Task: estimate the PBE0+D3(BJ)-ATM result for O8Sc2TaV (I-4).
Answer: computed VBM–CBM gap 4.78 eV

Task: estimate the LDA result for copper gallium sulfide (P4/mmm).
Answer: average DOS within approximately ±0.2 eV of the Fermi level 0.356 states/eV per atom and mean Fermi velocity ⟨vF⟩ 7.312 10⁵ m/s

Task: estimate the PBE result for ordered Hf0.5Zr0.5S2 (Pc).
Answer: enthalpy of formation -1.48 eV/atom

Q: What does PET-OMat-S (machine-learned potential) give for AlHf3N (Cmcm)?
A: The atomic volume is 16.8 Å^3/atom.

Task: estimate the PBEsol result for ZrHfO4 (P-4m2) (-2% biaxial strain in the (001) plane).
Answer: computed smallest direct gap 4.452 eV

Task: estimate the PBE+D3(BJ) result for BeBr2 (Ibam).
Answer: ρ_calc 3.523 g cm⁻³, mean NN distance 2.194 Å, unit cell dimension a 5.521 Å, lattice parameter b 10.45 Å, unit-cell parameter c 5.517 Å and ⟨d⟩ from the Br site to its 2 NNs 2.194 Å
When BeBr2 (Ibam) is measured, the density is 3.465 g/cm³ (orthorhombic, 298 K) and a = 5.569, b = 10.405, c = 5.543 Å (diffraction, on the paper's own axes).

Task: estimate the PBEsol result for LaO4PbSc (I4mm) (+3% uniaxial deformation along [001]).
Answer: unit cell dimension a 3.867 Å, unit-cell parameter c 13.69 Å, ρ_calc 7.380 g cm⁻³, mean NN distance 2.130 Å, smallest first-neighbour distance of lead 2.146 Å and longest center-to-vertex distance in the Pb coordination polyhedron 2.146 Å

Task: estimate the PBEsol result for Co3BN3 (P4/mmm) (remark: not the ground state).
Answer: ρ_calc 6.526 g cm⁻³, mean NN distance 1.674 Å, unit cell dimension a 2.695 Å, unit-cell parameter c 8.042 Å and average distance from the Co site to its first coordination shell 1.987 Å